DFT results

monoclinic TiCaGeO5 in No. 15, S substitutional on O (next to 1 Ge), 1 in 20 by HISS (remark: doubtful: the cell isn't fully relaxed) -> theoretical widest DOS gap near the Fermi level E_F 4.890 eV, theoretical energy of the lowest unoccupied state relative to the highest occupied state 4.890 eV
rhombohedral Sb2Se2Te in No. 160, Si substitutional on Te, 1 in 7 by HSE06+D3(BJ) -> theoretical widest DOS gap near the Fermi level E_F 0.214 eV, theoretical energy of the lowest unoccupied state relative to the highest occupied state 0.214 eV
hexagonal In3BN4 in No. 186, Ga substitutional on B, 25% Ga by DFT-r2SCAN -> theoretical widest DOS gap near the Fermi level E_F 0.353 eV, theoretical energy of the lowest unoccupied state relative to the highest occupied state 0.353 eV
tetragonal ordered Sn0.375Si0.625 in No. 115, Ga substitutional on Sn (site 2 of 2), 1 in 12 by DFT-HSE06 -> theoretical widest DOS gap near the Fermi level E_F 0.610 eV, theoretical energy of the lowest unoccupied state relative to the highest occupied state 0.000 eV
orthorhombic AlGa6P4As3 in No. 44 by DFT (LDA) -> theoretical widest DOS gap near the Fermi level E_F 1.172 eV, theoretical energy of the lowest unoccupied state relative to the highest occupied state 1.172 eV
monoclinic ordered Sn0.25Si0.75 in No. 8, neutral interstitial Cu, 40-atom cell by DFT-HSE06 -> theoretical widest DOS gap near the Fermi level E_F 0.550 eV, theoretical energy of the lowest unoccupied state relative to the highest occupied state 0.000 eV
orthorhombic Al6AsSb5 in No. 25, neutral Sb vacancy (site 2 of 3), 48-atom cell by DFT-HSE06 -> theoretical widest DOS gap near the Fermi level E_F 0.715 eV, theoretical energy of the lowest unoccupied state relative to the highest occupied state 0.000 eV
orthorhombic ordered Mg0.25Cd0.75Te in No. 38, Zn substitutional on Cd (site 1 of 2), 1 in 12 by DFT-PBEsol -> theoretical widest DOS gap near the Fermi level E_F 0.992 eV, theoretical energy of the lowest unoccupied state relative to the highest occupied state 0.992 eV
ilmenite-type MgGeO3 in R-3 by DFT (LDA) -> theoretical widest DOS gap near the Fermi level E_F 4.017 eV, theoretical energy of the lowest unoccupied state relative to the highest occupied state 4.017 eV [experiment: MgGeO3 (Pbca): optical gap 5.68 eV (polycrystal, 295 K, diffuse reflectance)]
ScGa4AlN6 in P3m1 by DD-RSH-CAM -> theoretical widest DOS gap near the Fermi level E_F 3.995 eV, theoretical energy of the lowest unoccupied state relative to the highest occupied state 3.995 eV
lonsdaleite Si, substitutional Cd, 1 in 48 by DFT-r2SCAN (remark: doubtful: the moment doesn't fit the electron count, so bands are partly filled on this k-mesh) -> theoretical widest DOS gap near the Fermi level E_F 0.309 eV, theoretical energy of the lowest unoccupied state relative to the highest occupied state 0.000 eV [experiment: undoped Si (4-layer polytype, P63/mmc): band gap 1.2 eV (optical transmission)]
orthorhombic HgTlAsS3 in No. 64, Cd substitutional on Tl, 25% Cd by PBE0 -> theoretical widest DOS gap near the Fermi level E_F 0.271 eV, theoretical energy of the lowest unoccupied state relative to the highest occupied state 0.000 eV
21R-SiC, Se substitutional on C (site 1 of 7), 3.57% Se by GW (G0W0 from r2SCAN) -> theoretical widest DOS gap near the Fermi level E_F 0.791 eV, theoretical energy of the lowest unoccupied state relative to the highest occupied state 0.791 eV [experiment: undoped SiC (21R, R3m): band gap 2.86 eV (4.2 K, indirect, exciton gap (exciton binding energy not added))]
ordered inverse spinel TiZn2O4, Pt substitutional on Zn (6-fold site), 1 in 8 by DFT-HSE06 -> theoretical widest DOS gap near the Fermi level E_F 2.579 eV, theoretical energy of the lowest unoccupied state relative to the highest occupied state 2.579 eV [experiment: undoped TiZn2O4 (cubic inverse spinel, Fd-3m): optical gap 3.44 eV (direct Tauc plot, phase assigned within multiphase powder, diffuse reflectance Tauc plot)]
rhombohedral AgBa2O6I in No. 148, neutral Ba vacancy, 40-atom cell by DFT-HSE06 (remark: doubtful: the moment doesn't fit the electron count, so bands are partly filled on this k-mesh) -> theoretical widest DOS gap near the Fermi level E_F 1.567 eV, theoretical energy of the lowest unoccupied state relative to the highest occupied state 0.000 eV, total spin magnetic moment of the cell 0.750 μ_B, maximum spin magnetic moment on a single atom 0.201 μ_B
tetragonal ordered TiPtGe0.25Si0.75 in No. 121 by DFT-HSE06 -> theoretical widest DOS gap near the Fermi level E_F 1.676 eV, theoretical energy of the lowest unoccupied state relative to the highest occupied state 1.676 eV